Simulation summary

## Ti2VHfO8 (P2), same cell size and shape as HfZrTi2O8
PBEsol results
magnetization M: 0.08 μB/atom

## beta-chromium phosphate, +3% (001) biaxial strain
r2SCAN results
remark: not the ground state
harmonic mean of the directional hole effective masses: 2.132 m_0
highest spin moment of any atom: 2.868 Bohr magnetons
avg. in-plane stress (+ = tension): 9.242 GPa
experiment: unstrained CrPO4 (Cmcm): ordered moment = 2.55 μB (for Cr, 5 K, powder neutron diffraction)